1. InAl5As3Sb3 [P3m1]: DFT-HSE06 E_f -0.38 eV per atom
2. stibnite diantimony trisulfide [Pnma], [001] axis strained uniaxially by +2%: HSE06+D3 cell parameter a 11.48 Å, b-axis length 3.798 Å, unit-cell parameter c 11.41 Å, mass density 4.534 g/cc, ⟨d_NN⟩ 2.480 Å, minimum first-shell distance around Sb 2.445 Å [measured: Sb2S3 (Pnma): a = 11.314, b = 3.837, c = 11.234 Å (X-ray diffraction, on the paper's own axes); unstrained Sb2S3 (black, Pnma): density 4.64 g/cm³ (298 K)]
3. trinickel carbide (Ni3C) [R-3c]: r²SCAN+rVV10 electronic DOS in a window of about ±0.4 eV centered on the Fermi energy 0.575 states/eV per atom
4. coloradoite (mercury(II) telluride), +2.4% isotropic strain within the (001) plane: PET-MAD-S 1.6+D3(BJ) (machine-learned potential) (remark: without LO-TO splitting) highest optical phonon frequency at Γ 106 1/cm [measured: HgTe (zinc blende, F-43m): highest zone-centre phonon 116 cm⁻¹ (film, 1.5 K, resonant Raman scattering)]
5. TaNb2Mo3 [Cmmm]: DFT-r2SCAN (remark: without LO-TO splitting) highest optical phonon frequency at Γ 251 1/cm
6. Co2Ag3 [R-3m]: EAM (force field) bulk modulus B 143 GPa
7. LaGa2AlSb4 [C2/m], on the lattice of InGa2AlSb4: DFT-r2SCAN electronic DOS in a window of about ±0.2 eV centered on the Fermi energy 0.419 states/eV per atom
8. ScIn2GaN4 [C2/m], -1.5% biaxial strain in the (010) plane: DFT-r2SCAN low-frequency dielectric constant 49.7
9. MnAg3S4 [I-42m]: TM electronic DOS in a window of about ±0.4 eV centered on the Fermi energy 0.305 states/eV per atom, spin polarization near E_F 65.64 %, maximum spin magnetic moment on a single atom 2.079 Bohr magnetons
10. CaBiS2Cl [C2/m]: SevenNet-l3i5 (machine-learned potential) cell volume per atom 27.4 Å³ per atom
11. CuZrP2 [P4/nmm]: MS2 (remark: doubtful: the average over energy may be far from the value at the Fermi level itself, and can even change the other way) electronic DOS in a window of about ±0.2 eV centered on the Fermi energy 0.318 states/eV per atom
12. SnGe5 [P3m1], at a pressure of 6 GPa: DFT (LDA) cell volume per atom 21.9 Å³ per atom
13. aluminum orthoniobate (AlNbO4) [F-43m]: DFT-r2SCAN cell volume per atom 23.6 Å³ per atom
14. Sr2IrPtCN [F222]: MS-B86bl E_f -0.33 eV per atom
15. TiSn3S5Se3 [R3m]: MACE-MPA-0 (machine-learned potential) (remark: without LO-TO splitting) highest optical phonon frequency at Γ 305 1/cm
16. CdTiN2 [R-3m]: DFT-PBEsol directional harmonic mean hole mass ⟨1/m_h*⟩⁻¹ 0.309 m₀, Voigt–Reuss–Hill shear modulus 66.30 GPa, Hill-averaged Young's modulus 179.6 GPa, elastic stiffness constant C11 389.9 GPa, elastic stiffness constant C12 124.0 GPa
17. CdMg3S3Se [R3m]: SOGGA electron effective mass m* 0.21 m₀
18. CsNaCdS2 [I-4m2]: DFT-PBEsol bulk modulus B 24 GPa
19. Ba4AsBr4Cl [Immm]: DFT-PBEsol Voigt–Reuss–Hill shear modulus 11.50 GPa, Hill-averaged Young's modulus 29.64 GPa, highest zone-center phonon frequency of the computed cell 152.2 1/cm, mixing enthalpy with respect to Immm Ba4AsBr5 and Immm Ba4AsCl5 6.437 meV per atom, Poisson's ratio ν_H in the Hill approximation 0.288, longitudinal sound velocity v_l (polycrystalline) 2.997 km/s
20. GaAl3Sb3As [Pmm2], -0.75% isotropic strain within the (100) plane: SevenNet-l3i5 (machine-learned potential) lowest optical phonon frequency at Γ (imaginary shown as negative) 56.43 1/cm
21. Y2RuNi [P4/mmm]: HSE12 electronic DOS in a window of about ±0.2 eV centered on the Fermi energy 0.282 states/eV per atom
22. ordered Sn0.25Ge0.75O [P1]: DFT (LDA) (remark: without LO-TO splitting) highest optical phonon frequency at Γ 586 1/cm
23. La3ZnCdSn2 [Imm2]: MS2 (remark: doubtful: it includes the strain energy of another functional's geometry) mixing enthalpy with respect to Immm La3Zn2Sn2 and Immm La3Cd2Sn2 2.881 meV per atom
24. HfPd2Mg [P63/mmc]: DFT-HSE06 electronic DOS in a window of about ±0.2 eV centered on the Fermi energy 0.525 states/eV per atom
25. CoMn3B2 [Fmm2]: DFT-r2SCAN magnetic moment 1.30 Bohr magnetons per atom
26. 2H-Si0.5Ge0.5, [11-20], [0001] shear strain component = +1.2%: GFN1-xTB (tight binding) lowest optical phonon frequency at Γ (imaginary shown as negative) 62.38 1/cm
27. In3Al2P4Sb [Imm2]: DFT-r2SCAN E_f -0.42 eV per atom
28. RuRh3Sn8 [P422]: SevenNet-0 (machine-learned potential) E_f -0.38 eV per atom
29. 3R-moly disulfide, at a pressure of 4 GPa: vdW-DF-cx lowest optical phonon frequency at Γ (imaginary shown as negative) 296.0 1/cm
30. CaInAsO [P63mc]: DFT-r2SCAN cell volume per atom 21.3 Å³ per atom
31. Cu5Ag [F-43m]: DFT-r2SCAN E_f 0.13 eV per atom
32. Cu2AsTe [P-6m2]: MACE-MPA-0 (machine-learned potential) bulk modulus B 83 GPa